Computed values

## BaLi3Zn2 (P-3m1)
r²SCAN results
density: 3.39 g cm⁻³
cohesive energy (E_coh): 1.71 eV atom⁻¹
electronic density of states at the Fermi level N(EF): 0.471 per eV per atom

## C15 Al2Ca (Fd-3m)
r²SCAN results
density: 2.46 g cm⁻³
energy above the convex hull of competing phases: -31 meV atom⁻¹
cohesive energy (E_coh): 3.45 eV atom⁻¹
electronic density of states at the Fermi level N(EF): 0.41 per eV per atom
experiment: density 2.405 g/cm³ (X-ray density)

## CrF2Na5O8P2 (P-3)
r2SCAN+U results
calculated minimum direct band gap: 3.66 eV

## antifluorite sodium monosulfide
r2SCAN, of the electrons alone, at long wavelengths results
optical anisotropy Δn: 0.000
index of refraction: 1.790

## GeHY (Cmcm)
r²SCAN results
formation enthalpy: -0.81 eV atom⁻¹

## Pd2Ta (Immm)
r2SCAN, for the best-conducting or the mean polarisation results
remark: above a zero of ε1 at 1.77 eV that is too damped to count
lowest plasmon resonance energy (max-conductivity or avg. polarization): 10.47 eV

## YCl3 (C2/m)
r2SCAN+D4 results
density: 2.63 g cm⁻³
experiment: density 2.67 g/cm³

## rubidium tetrahydridoborate (RbBH4) (P4_2/nmc)
r²SCAN results
density: 2.01 g cm⁻³
energy above the convex hull of competing phases: -123 meV atom⁻¹
cohesive energy (E_coh): 3.17 eV atom⁻¹
experiment: RbBH4 (cubic, Fm-3m): density 1.92 g/cm³

## LiAtCl6 (R-3)
r2SCAN+rVV10 results
volume: 25.0 Å³ per atom

## As4CaLi4Sr3 (P6_3/mmc)
a learned potential, harmonic, on a structure that the potential relaxed and DFT didn't results
MLIP-predicted lowest ω_opt(Γ) (< 0 if imaginary): 25 cm^-1
highest Γ-point phonon frequency without LO-TO splitting (machine-learning potential): 441 cm^-1
minimum phonon frequency over cell-doubling q-points with a machine-learned interatomic potential (negative values denote imaginary frequencies): 49 cm^-1
wavenumber of the largest imaginary mode from a machine-learned force field (written as negative, 0 if absent): 0 cm^-1
MLIP maximum phonon frequency: 446 cm^-1
first moment of the normalised phonon DOS from a machine-learned potential: 199 cm^-1

## hafnium(III) iodide (HfI3) (P6_3/mcm)
r2SCAN+D4 results
density: 6.04 g cm⁻³
energy above the convex hull of competing phases: -35 meV atom⁻¹
electronic density of states at the Fermi level N(EF): 0.33 per eV per atom

## Mg3OPb (Pm-3m)
HSE06 with spin-orbit coupling results
Eg (HSE06+SOC): 0.00 eV
E_inv (HSE06, negative for inverted bands): -0.75 eV

## CuK2P (Cmcm)
an optimally tuned hybrid (PBE-based) results
optimally tuned short-range exact-exchange fraction: 24.4 %
WF spread Ω for the orbital used to tune the hybrid: 3.57 Å²

## Ga2Li4O9Si2 (P1)
r²SCAN results
density: 3.31 g cm⁻³
energy above the convex hull of competing phases: 40 meV atom⁻¹
cohesive energy (E_coh): 5.28 eV atom⁻¹

## Br4K2NbO (P4mm)
r2SCAN+rVV10 results
calculated minimum direct band gap: 1.30 eV

## Pb3Po2Se (P-3m1)
r2SCAN+rVV10 results
minimum optical vibrational frequency: 21 cm^-1
wavenumber of the highest vibrational mode at the Brillouin zone center with TO–LO splitting: 131 cm^-1

## Cs2Sn2O3 (I213)
r2SCAN+rVV10, calibrated results
¹¹⁹Sn isomer shift: 2.18 mm/s

## CuRhZr4 (I422)
PBEsol results
magnetic moment: 0.00 Bohr magnetons per atom

## MnRbSb (P4/nmm)
r²SCAN results
volume: 31.9 Å³ per atom
experiment: volume 31.60 Å³/atom (diffraction)

## CFO3PbRb (P-6m2), wavelength: 1064
at 1064 nm, r2SCAN carried to HSE06's gap by Miller's rule results
largest effective NLO coefficient among phase-matching directions at 1064 nm: 5.42 pm/V
nonlinear optical figure of merit d²/n³ for phase matching at 1064 nm: 5.51 pm²/V²
Kurtz–Perry effective NLO coefficient dKP at a fundamental wavelength of 1064 nm: 4.52 pm/V
maximum SHG coefficient d for parallel pump and harmonic polarizations at 1064 nm: 6.54 pm/V

## B3C4CaN (P-6m2)
HSE06 results
magnetic moment: 0.00 Bohr magnetons per atom

## CsNaO3Zr (I4mm)
r²SCAN results
static εr: 11.8

## MgCd2P2 (P-3m1)
r²SCAN results
volume: 20.6 Å³ per atom

## Na4I3Br (Pm-3m)
r2SCAN+rVV10 results
formation enthalpy: -1.54 eV atom⁻¹

## Sr3SnCl8 (I4/mmm)
HSE06 results
calculated bandgap energy: 4.66 eV

## AuBaKPd3 (R3m)
r²SCAN results
volume: 21.4 Å³ per atom

## Se3Tl5 (I4/m)
r²SCAN results
density: 8.83 g cm⁻³
energy above the convex hull of competing phases: 18 meV atom⁻¹
cohesive energy (E_coh): 2.67 eV atom⁻¹
electronic density of states at the Fermi level N(EF): 0.07 per eV per atom
experiment: Se3Tl5 (Cr5B3 type, P4/n): density 9.26 g/cm³ (diffraction)

## CsO2Sb (C2/c)
HSE06+D3 results
magnetic moment: 0.00 Bohr magnetons per atom

## SSe2Ta (P2_1/m)
r2SCAN+rVV10 results
density: 7.60 g cm⁻³
energy above the convex hull of competing phases: 31 meV atom⁻¹
cohesive energy (E_coh): 5.01 eV atom⁻¹
electronic density of states at the Fermi level N(EF): 0.25 per eV per atom

## caesium arsenate (Cs3AsO4) (Pnma)
r²SCAN results
ion-clamped dielectric constant: 2.81

## O6UY2 (P-3m1)
r2SCAN+D4 results
volume: 12.7 Å³ per atom

## NaLiZnS2 (P3m1)
DD-r2SCANH with spin-orbit coupling results
bandgap difference (lowest direct − fundamental, DD-r2SCANH): 0.00 eV